First-principles data

crystal & symmetry & case & theory & remark & cell volume per atom [A^3/atom] & experimental value \\
\hline
calcium metaantimonate (CaSb2O6) & C2/m, monoclinic & - & optPBE-vdW & - & 14.5 & CaSb2O6 (P-31m): volume 13.27 Å³/atom (294 K, diffraction) \\
Sc2HfCu & P4/mmm, tetragonal & - & OFR2 & - & 19.6 & - \\
Ti2Mg & I4/mmm, tetragonal & - & LDA+SOC & - & 17.6 & - \\
Cs3CuF6 & P-1, triclinic & at 2 GPa & PBEsol & - & 19.1 & - \\
Ni4SeO3 & I-42m & - & HISS & - & 11.7 & - \\
HfNbNi & Ima2, orthorhombic & - & vdW-DF3-opt2 & - & 16.3 & - \\
YbNi4Cd & F-43m, cubic & -1% biaxial strain in the (111) plane & HSE06 & - & 14.1 & - \\
AlPbO3 & P-31m, trigonal & - & LDA & - & 14.1 & - \\
B8 magnesium telluride & - & -3% biaxial strain in the (11-20) plane & AM05 & - & 25.0 & unstrained MgTe (P63mc): volume 33.00 Å³/atom (diffraction) \\
VRhCo4 & F-43m, cubic & - & MACE-MPA-0 (machine-learned potential) & - & 11.9 & - \\
Rb2KRhF6 & Fm-3m, cubic & - & MACE-MPA-0 (machine-learned potential) & - & 18.6 & volume 17.48 Å³/atom (diffraction) \\
Sr2ZnAlIn2 & P1, triclinic & - & r2SCAN & - & 26.9 & - \\
monoclinic barium carbonate & P21/m, monoclinic & - & MACE-MPA-0 (machine-learned potential) & - & 16.6 & BaCO3 (Pnma): volume 15.23 Å³/atom (298 K, diffraction) \\
Hf3ZrCN2 & I4mm & - & r2SCAN+rVV10 & - & 13.6 & - \\
Ga2Al2N3Sb & C2, monoclinic & - & PET-OMAD-S (machine-learned potential) & - & 14.3 & - \\
InGa3PSb2As & Pmm2, orthorhombic & -1% uniaxial strain along [001] & MS1 & - & 26.5 & - \\
fluorite-type platinum dialuminide & - & - & mBEEF & - & 16.9 & volume 17.20 Å³/atom (diffraction) \\
Rh2PtInB & P4/mmm & - & r2SCAN & - & 14.2 & - \\
MgMnCo2 & P4/mmm & -0.75% biaxial strain in the (001) plane & r2SCAN & - & 12.4 & - \\
Sc2GaP & Cmcm, orthorhombic & - & MACE-MPA-0 (machine-learned potential) & - & 19.6 & - \\
Ca2AuIn & P4/mmm, tetragonal & - & PBEsol & - & 25.1 & - \\
iron monoboride (FeB) & Cmcm, orthorhombic & +2.4% biaxial strain in the (001) plane & HSE06 & doubtful: the cells may be in different spin or electronic states, so their differences needn't come from the stated change & 9.0 & unstrained FeB (Pnma): volume 8.23 Å³/atom (300 K, diffraction) \\
CsNaMg2As2 & P4mm, tetragonal & - & SCAN+rVV10 & - & 28.6 & - \\
CdSnZn2Te4 & C2/m & +2% biaxial strain in the (010) plane & PET-OMat-S (machine-learned potential) & - & 27.7 & - \\